DFT (PBEsol) gives Al7N2P5 in R3m (remark: doubtful: the gap is so narrow that the bands may be inverted) a harmonic average of the effective mass of holes over crystal directions of 0.384 m_0.
r2SCAN50 predicts that As4Se5 in P21/m has a theoretical bandgap of 4.10 eV.
DFT (PBEsol) gives Na3PSe3S in R3m a bulk modulus of 23 GPa.
PBEsol+DMFT predicts that Co4CuAgAl2 in Cmmm has a maximum dynamically screened moment of a d shell in the paramagnetic state of 0.900 μ_B, a max. instantaneous d moment of 1.575 μ_B and a ratio of the quasiparticle effective mass to the band mass of 2.857.
r2SCAN meta-GGA gives Ga3Al3B2P8 in R3m a V/N of 18.2 Å³/atom.
HSE06 hybrid DFT predicts that YCu4Zn2 in I4/mmm (+0.75% isotropic strain within the (001) plane) has a theoretical bandgap of 0.00 eV.
DFT (PBEsol) predicts that Sr2Al2Si2P3N3 in P1 has a Hill shear modulus of 50.86 GPa, a Young's modulus (Voigt–Reuss–Hill average) of 131.5 GPa, an ω_max(Γ) of the simulation cell of 751.5 cm⁻¹, an enthalpy of mixing ΔH_mix from the P21 end members SrAlSiN3 and SrAlSiP3 of 67.38 meV per atom, a polycrystalline Poisson's ratio ν (Hill average) of 0.293 and a longitudinal sound velocity v_l (polycrystalline) of 7.074 km/s.
OFR2 predicts that L12 TiPd3 (-1.5% uniaxial deformation along [111]) (remark: doubtful: the average over energy may be far from the value at the Fermi level itself, and can even change the other way) has a density of states within about 0.2 eV of the Fermi energy of 0.481 states/eV per atom and an average electron speed at the Fermi level of 2.266 10⁵ m/s.
SevenNet-l3i5 (machine-learned potential) gives CuNO3 in R-3c a V/N of 10.5 Å³/atom.
HSE06+D3 gives ε-InSe (-2% uniaxial deformation along [0001]) a theoretical bandgap of 1.05 eV. Experiment gives unstrained InSe (P-6m2) a band gap of 1.31 eV (4 K, near-band-edge photoluminescence peak).
MACE-MPA-0 (machine-learned potential) gives V4NiGaC2 in P-6m2 a Hill shear modulus of 47.22 GPa, a Young's modulus (Voigt–Reuss–Hill average) of 129.7 GPa, an elastic constant C11 of 275.1 GPa, an elastic constant C12 of 120.4 GPa, an elastic constant C13 of 133.8 GPa and an elastic constant C33 of 216.9 GPa.
MS-PBEl predicts that TiSiC2 in P6_3mc has a conduction-band effective mass of 0.40 m_0.
PET-OMAD-S (machine-learned potential) gives Hg4Zn2S3Se3 in P3m1 (-0.75% isotropic strain within the (0001) plane) (remark: without LO-TO splitting) a highest phonon wavenumber at q = 0 (without LO–TO splitting) of 315 cm⁻¹.
AM05 gives SiGe in Fmmm (under biaxial strain of -1.5% in the (001) plane, other dimensions fixed) a theoretical bandgap of 0.00 eV. Experimentally, Si0.5Ge0.5 (alloy, amorphous) has an optical gap of 1.43 eV (film, hydrogenated a-Si,Ge:H, about 50 at.% Ge, magnetron sputtered, Tauc plot).
PET-OMAD-S (machine-learned potential) gives CdZnIn4O8 in F-43m a longitudinal sound velocity v_l (polycrystalline) of 5.508 km/s, a transverse elastic wave velocity in the polycrystal of 2.641 km/s and an elastic Debye temperature θ_D of 372.7 K.
r2SCAN meta-GGA gives Rh3Al5 in Cmm2 (on the lattice of Ag3Al5) a mean nearest-neighbor separation of 2.624 angstrom and a mean distance between the rhodium site and the 12 closest atoms of 2.871 angstrom.
r2SCAN+rVV10 predicts that TiMo3Se2Te6 in P3m1 (-1% uniaxial deformation along [1-100]) has a V/N of 24.7 Å³/atom.
DFT (PBEsol) gives CaNiGa6 in P4/mmm a density of 6.164 g/cm3, a mean nearest-neighbor separation of 2.535 angstrom, a unit cell dimension a of 4.161 angstrom and a mean distance between the nickel site and the 8 closest atoms of 2.461 angstrom.
DFT (PBEsol) predicts that MgHfNiPd in Cmm2 has an enthalpy of formation of -0.50 eV atom⁻¹.
r2SCAN meta-GGA gives RhRuAl2 in Fm-3m an elastic constant C44 of 130.4 GPa, a polycrystalline Poisson's ratio ν (Hill average) of 0.249, a longitudinal sound velocity v_l (polycrystalline) of 7.014 km/s, a transverse elastic wave velocity in the polycrystal of 4.054 km/s and an elastic Debye temperature θ_D of 567.3 K.
EAM (force field) predicts that Fe2Pd in Cmmm has a Hill shear modulus of 47.82 GPa, a Young's modulus (Voigt–Reuss–Hill average) of 129.9 GPa, a polycrystalline Poisson's ratio ν (Hill average) of 0.358, a longitudinal sound velocity v_l (polycrystalline) of 4.802 km/s, a transverse elastic wave velocity in the polycrystal of 2.257 km/s and an elastic Debye temperature θ_D of 322.8 K.
PET-OMat-S+D3(BJ) (machine-learned potential) gives Cd3Zn2Te5 in Imm2 an enthalpy of formation of -0.36 eV atom⁻¹.
HSE06 hybrid DFT gives Mg2PbSnS4 in P2/m a theoretical bandgap of 1.11 eV.
DFT-LDA predicts that TaGa in P2_1/m has a V/N of 15.7 Å³/atom.
DFT (PBEsol) predicts that Sr2IrNiO6 in I4/m has a V/N of 11.8 Å³/atom.
rSCAN predicts that CaAl2C2 in P-3m1 has a theoretical bandgap of 1.08 eV.
DFT (PBEsol) predicts that ZnGaAl in F-43m has a lowest q = 0 optical phonon frequency ν_opt (minus sign if imaginary) of 161.5 cm⁻¹, an electron-phonon coupling constant λ of 0.583 and an electron MFP at 300 K of 10.21 nm.
DFT (PBEsol) predicts that Ge7STe6 in R-3m has an enthalpy of formation of -0.10 eV atom⁻¹.
HLE17 gives LuZn2SbSO5 in P1 a conduction-band effective mass of 0.37 m_0.
PET-MAD-S 1.6 (machine-learned potential) predicts that Ca2HgZnS4 in R3m has a V/N of 26.7 Å³/atom.
r2SCAN meta-GGA gives LaTa2Ge2 in I4/mmm an ab-plane electron-phonon resistivity at 300 K of 11.85 micro-ohm cm, a c-axis electron-phonon resistivity at 300 K of 49.04 micro-ohm cm, an electron-phonon coupling constant λ of 0.180 and an electron MFP at 300 K of 14.48 nm.
r2SCAN meta-GGA gives K3Pr2YS6 in C2/m an enthalpy of formation of -2.22 eV atom⁻¹.